First-principles data

Formula	Symmetry	Case	Method	Volume per atom [Å3/atom]	experiment
BaPtInSn2	Imm2, #44	-	SG4	26	-
insoluble anhydrite (CaSO4)	-	[100] axis strained uniaxially by -1.6%	PET-OMat-S (machine-learned potential)	13	unstrained CaSO4 (Cmcm): volume 12.73 Å³/atom (diffraction)
TaTi2C2N	P3m1	-	vdW-DF3-opt2	10	-
HfTaTi2N4	Cmmm	-	r²SCAN	10	-